Calculated properties

r2SCAN gives Cu3Au-type VIr<sub>3</sub> (at 9 GPa) a lattice parameter a of 3.779 Å, a mass density of 19.32 g/cc, an average nearest-neighbor distance ⟨d<sub>NN</sub>⟩ of 2.672 Å, a shortest bond length from Ir to its first coordination sphere of 2.672 Å, a maximum first-shell Ir–neighbour separation r<sub>max</sub> of 2.672 Å and a volumetric change of -2.414 %. In experiments on VIr3 (L1_2, Pm-3m) at ambient pressure, a = 3.812 Å. r2SCAN gives Ta3Ru (P4/mmm) a lattice parameter a of 3.201 Å, a cell length c of 6.553 Å, a mass density of 15.92 g/cc, an average nearest-neighbor distance ⟨d<sub>NN</sub>⟩ of 2.781 Å and a Ta–neighbour distance averaged over the 8 closest atoms of 2.804 Å. HSE06 predicts that tetragonal ordered Sc<sub>0.2</sub>In<sub>0.8</sub>N (I4/m) has a lattice parameter a of 7.281 Å, a cell length c of 4.629 Å, a mass density of 7.772 g/cc and an average nearest-neighbor distance ⟨d<sub>NN</sub>⟩ of 2.284 Å. r2SCAN predicts that rhombohedral MgPb<sub>3</sub>S<sub>2</sub>Se<sub>2</sub> (R-3m) has a lattice parameter a of 4.142 Å, a cell length c of 41.52 Å, a mass density of 7.008 g/cc and an average nearest-neighbor distance ⟨d<sub>NN</sub>⟩ of 2.920 Å. r2SCAN predicts that cubic K<sub>2</sub>LiAlH<sub>6</sub> has a lattice parameter a of 7.775 Å, a mass density of 1.670 g/cc, an average nearest-neighbor distance ⟨d<sub>NN</sub>⟩ of 2.004 Å, a shortest bond length from Li to its first coordination sphere of 2.113 Å and a maximum first-shell Li–neighbour separation r<sub>max</sub> of 2.113 Å. In the lab, K2LiAlH6 (R-3m) shows a density of 1.571 g/cm³. HSE06+D3 predicts that Li2TeIBr5 (Cm) (+2% uniaxial strain along [100]) has a lattice parameter a of 7.025 Å, a b-axis length of 11.78 Å, a cell length c of 6.580 Å, a mass density of 4.080 g/cc, an average nearest-neighbor distance ⟨d<sub>NN</sub>⟩ of 2.673 Å and a shortest bond length from I to its first coordination sphere of 2.848 Å. r2SCAN gives rhombohedral MgHg<sub>3</sub>ZnTe<sub>5</sub> (R3m) a lattice parameter a of 4.572 Å, a cell length c of 55.93 Å, a mass density of 6.540 g/cc, an average nearest-neighbor distance ⟨d<sub>NN</sub>⟩ of 2.774 Å, a shortest bond length from Hg to its first coordination sphere of 2.822 Å and a maximum first-shell Hg–neighbour separation r<sub>max</sub> of 2.848 Å. HSE06 gives tetragonal AgZn<sub>2</sub>GaSe<sub>4</sub> (I-42m) (+2.4% uniaxial strain along [110]) a lattice parameter a of 5.923 Å, a cell length c of 11.09 Å, a mass density of 5.331 g/cc, an average nearest-neighbor distance ⟨d<sub>NN</sub>⟩ of 2.465 Å, a shortest bond length from Zn to its first coordination sphere of 2.483 Å and a maximum first-shell Zn–neighbour separation r<sub>max</sub> of 2.501 Å. When unstrained AgZn2GaSe4 (I-42m) is measured, a = 5.724, c = 11.337 Å (polycrystal, powder X-ray diffraction). PBEsol gives orthorhombic MnSn<sub>4</sub> (Fmmm) a lattice parameter a of 6.235 Å, a b-axis length of 6.264 Å, a cell length c of 12.16 Å, a mass density of 7.405 g/cc and an average nearest-neighbor distance ⟨d<sub>NN</sub>⟩ of 2.711 Å. r2SCAN predicts that trigonal silver fulminate (AgNCO) (R-3) (at 4 GPa) has a lattice parameter a of 14.69 Å, a cell length c of 5.629 Å, a mass density of 4.260 g/cc, an average nearest-neighbor distance ⟨d<sub>NN</sub>⟩ of 1.427 Å, a shortest bond length from N to its first coordination sphere of 1.170 Å and a volumetric change of -11.68 %. As measured, AgNCO (trigonal, R-3) at ambient pressure has a = 15.427, c = 5.726 Å (single crystal, X-ray diffraction) and a density of 3.796 g/cm³ (single crystal, X-ray density, X-ray diffraction). PBEsol gives In3SbSe2 (I4/mmm) (+2.4% uniaxial strain along [110]) a lattice parameter a of 4.220 Å, a cell length c of 17.40 Å, a mass density of 6.693 g/cc, an average nearest-neighbor distance ⟨d<sub>NN</sub>⟩ of 2.824 Å, a shortest bond length from In to its first coordination sphere of 2.767 Å and a maximum first-shell In–neighbour separation r<sub>max</sub> of 3.029 Å. r2SCAN predicts that monoclinic ZnSiPSb (Cc) (-1.5% biaxial strain in the (001) plane) has a lattice parameter a of 7.975 Å, a b-axis length of 7.980 Å, a cell length c of 6.827 Å, a mass density of 4.562 g/cc, an average nearest-neighbor distance ⟨d<sub>NN</sub>⟩ of 2.362 Å and a shortest bond length from Si to its first coordination sphere of 2.273 Å. r2SCAN gives tetragonal Cu<sub>4</sub>Sn (I4/m) a lattice parameter a of 5.943 Å, a cell length c of 3.815 Å, a mass density of 9.191 g/cc, an average nearest-neighbor distance ⟨d<sub>NN</sub>⟩ of 2.557 Å, a shortest bond length from Sn to its first coordination sphere of 2.658 Å and a maximum first-shell Sn–neighbour separation r<sub>max</sub> of 2.710 Å. r2SCAN predicts that orthorhombic TaNbAsP (Pmm2) (-3% biaxial strain in the (001) plane) has a lattice parameter a of 3.283 Å, a b-axis length of 3.292 Å, a cell length c of 11.95 Å, a mass density of 9.761 g/cc, an average nearest-neighbor distance ⟨d<sub>NN</sub>⟩ of 2.533 Å and a shortest bond length from Ta to its first coordination sphere of 2.511 Å. r2SCAN+D3(BJ) predicts that trigonal ZrSn<sub>2</sub>S<sub>3</sub>Se<sub>3</sub> (P3m1) (+1% biaxial strain in the (0001) plane) has a lattice parameter a of 3.782 Å, a cell length c of 18.08 Å, a mass density of 4.906 g/cc, an average nearest-neighbor distance ⟨d<sub>NN</sub>⟩ of 2.641 Å, a shortest bond length from Se to its first coordination sphere of 2.694 Å and a maximum first-shell Se–neighbour separation r<sub>max</sub> of 2.699 Å. PBEsol predicts that orthorhombic FeIr<sub>3</sub> (Fmmm) has a lattice parameter a of 5.338 Å, a b-axis length of 5.336 Å, a cell length c of 7.521 Å, a mass density of 19.61 g/cc, an average nearest-neighbor distance ⟨d<sub>NN</sub>⟩ of 2.664 Å and a Fe–neighbour distance averaged over the 12 closest atoms of 2.665 Å. Experiment gives FeIr3 (chengdeite, Pm-3m) a density of 19.3 g/cm³ (X-ray density). HSE06 predicts that hexagonal Zr<sub>2</sub>N<sub>2</sub>Se (P6<sub>3</sub>/mmc) (-0.5% biaxial strain in the (0001) plane) has a lattice parameter a of 3.619 Å, a cell length c of 13.25 Å, a mass density of 6.395 g/cc, an average nearest-neighbor distance ⟨d<sub>NN</sub>⟩ of 2.287 Å, a shortest bond length from Zr to its first coordination sphere of 2.133 Å and a maximum first-shell Zr–neighbour separation r<sub>max</sub> of 2.172 Å. Measurements on unstrained Zr2N2Se (P63/mmc) find a = 3.64, c = 13.164 Å. r2SCAN predicts that monoclinic MgCN<sub>2</sub> (C2/m) has a lattice parameter a of 5.638 Å, a b-axis length of 3.254 Å, a cell length c of 5.074 Å, a mass density of 2.472 g/cc, an average nearest-neighbor distance ⟨d<sub>NN</sub>⟩ of 1.467 Å and a C–neighbour distance averaged over the 2 closest atoms of 1.226 Å. PBEsol gives Ca3NSb (Pm-3m) (at 4.5 GPa) a lattice parameter a of 4.701 Å, a mass density of 4.091 g/cc, an average nearest-neighbor distance ⟨d<sub>NN</sub>⟩ of 2.545 Å, a shortest bond length from Ca to its first coordination sphere of 2.351 Å, a maximum first-shell Ca–neighbour separation r<sub>max</sub> of 2.351 Å and a volumetric change of -6.116 %. In experiments on Ca3NSb (cubic antiperovskite, Pm-3m) at ambient pressure, a = 4.854 Å. PBEsol gives orthorhombic Pt<sub>5</sub>Ni (Amm2) a lattice parameter a of 4.556 Å, a b-axis length of 8.126 Å, a cell length c of 4.691 Å, a mass density of 19.78 g/cc, an average nearest-neighbor distance ⟨d<sub>NN</sub>⟩ of 2.695 Å and a Ni–neighbour distance averaged over the 12 closest atoms of 2.731 Å. HSE06 predicts that In2Al2SbAs3 (P-4m2) (-1.5% uniaxial strain along [001]) has a lattice parameter a of 4.264 Å, a cell length c of 11.81 Å, a mass density of 4.871 g/cc, an average nearest-neighbor distance ⟨d<sub>NN</sub>⟩ of 2.564 Å, a shortest bond length from As to its first coordination sphere of 2.496 Å and a maximum first-shell As–neighbour separation r<sub>max</sub> of 2.634 Å. r2SCAN gives triclinic Mg<sub>4</sub>Al<sub>3</sub>GaAs<sub>4</sub>O<sub>4</sub> (P1) a lattice parameter a of 5.996 Å, a b-axis length of 6.257 Å, a cell length c of 7.117 Å, a mass density of 3.803 g/cc and an average nearest-neighbor distance ⟨d<sub>NN</sub>⟩ of 2.050 Å. r2SCAN gives monoclinic Sc<sub>6</sub>AsPS<sub>4</sub> (C2/m) a lattice parameter a of 19.35 Å, a b-axis length of 3.732 Å, a cell length c of 6.473 Å, a mass density of 3.798 g/cc, an average nearest-neighbor distance ⟨d<sub>NN</sub>⟩ of 2.617 Å and a β (conventional cell) of 109.5 °. r2SCAN gives cubic ZrV<sub>4</sub>W (F-43m) a lattice parameter a of 7.141 Å, a mass density of 8.734 g/cc, an average nearest-neighbor distance ⟨d<sub>NN</sub>⟩ of 2.666 Å, a shortest bond length from V to its first coordination sphere of 2.519 Å and a maximum first-shell V–neighbour separation r<sub>max</sub> of 2.530 Å. HSE06 predicts that tetragonal BaPbO<sub>3</sub> (I4/mcm) has a lattice parameter a of 5.990 Å, a cell length c of 8.651 Å, a mass density of 8.399 g/cc, an average nearest-neighbor distance ⟨d<sub>NN</sub>⟩ of 2.278 Å and a Ba–neighbour distance averaged over the 8 closest atoms of 2.880 Å. In the lab, BaPbO3 (perovskite type) shows a density of 8.352 g/cm³ (X-ray cell volume). r2SCAN predicts that CaAg2Ge2 (I4/mmm) (+2% uniaxial strain along [110]) has a lattice parameter a of 4.343 Å, a cell length c of 10.88 Å, a mass density of 6.495 g/cc, an average nearest-neighbor distance ⟨d<sub>NN</sub>⟩ of 2.670 Å, a shortest bond length from Ge to its first coordination sphere of 2.395 Å and a maximum first-shell Ge–neighbour separation r<sub>max</sub> of 2.651 Å. Experimentally, unstrained CaAg2Ge2 (ThCr2Si2 type, I4/mmm) has a = 4.33, c = 10.93 Å. r2SCAN predicts that CaLaRu2Sn2 (P4mm) (+4.5% biaxial strain in the (001) plane) has a lattice parameter a of 4.798 Å, a cell length c of 6.801 Å, a mass density of 6.559 g/cc, an average nearest-neighbor distance ⟨d<sub>NN</sub>⟩ of 2.871 Å, a shortest bond length from Ru to its first coordination sphere of 2.749 Å and a maximum first-shell Ru–neighbour separation r<sub>max</sub> of 2.750 Å. HSE06 predicts that monoclinic HgMoO<sub>4</sub> (C2/c) has a lattice parameter a of 11.17 Å, a b-axis length of 6.295 Å, a cell length c of 5.167 Å, a mass density of 7.041 g/cc, an average nearest-neighbor distance ⟨d<sub>NN</sub>⟩ of 1.831 Å and a β (conventional cell) of 110.6 °. When it is measured, a = 11.282, b = 6.055, c = 5.154 Å (structure determination, on the paper's own axes). r2SCAN predicts that trigonal ScGaAlN<sub>3</sub> (P3m1) (-1% uniaxial strain along [1-100]) has a lattice parameter a of 3.006 Å, a cell length c of 7.355 Å, a mass density of 5.263 g/cc, an average nearest-neighbor distance ⟨d<sub>NN</sub>⟩ of 2.089 Å, a shortest bond length from Sc to its first coordination sphere of 2.182 Å and a maximum first-shell Sc–neighbour separation r<sub>max</sub> of 2.199 Å. r2SCAN gives trigonal ordered Sn<sub>0.5</sub>Ge<sub>0.5</sub> (P3m1) (-0.75% biaxial strain in the (11-20) plane) a lattice parameter a of 4.301 Å, a cell length c of 14.14 Å, a mass density of 5.576 g/cc, an average nearest-neighbor distance ⟨d<sub>NN</sub>⟩ of 2.596 Å, a shortest bond length from Ge to its first coordination sphere of 2.466 Å and a maximum first-shell Ge–neighbour separation r<sub>max</sub> of 2.650 Å. r2SCAN predicts that tetragonal HfZrTa<sub>2</sub>Ge<sub>2</sub> (I4mm) (-1% uniaxial strain along [110]) has a lattice parameter a of 3.845 Å, a cell length c of 14.85 Å, a mass density of 11.75 g/cc, an average nearest-neighbor distance ⟨d<sub>NN</sub>⟩ of 2.752 Å, a shortest bond length from Ge to its first coordination sphere of 2.772 Å and a maximum first-shell Ge–neighbour separation r<sub>max</sub> of 2.804 Å. r2SCAN predicts that Mg4SeTe3 (R3m) has a lattice parameter a of 4.478 Å, a cell length c of 43.97 Å, a mass density of 3.647 g/cc, an average nearest-neighbor distance ⟨d<sub>NN</sub>⟩ of 2.710 Å, a shortest bond length from Te to its first coordination sphere of 2.770 Å and a maximum first-shell Te–neighbour separation r<sub>max</sub> of 2.796 Å.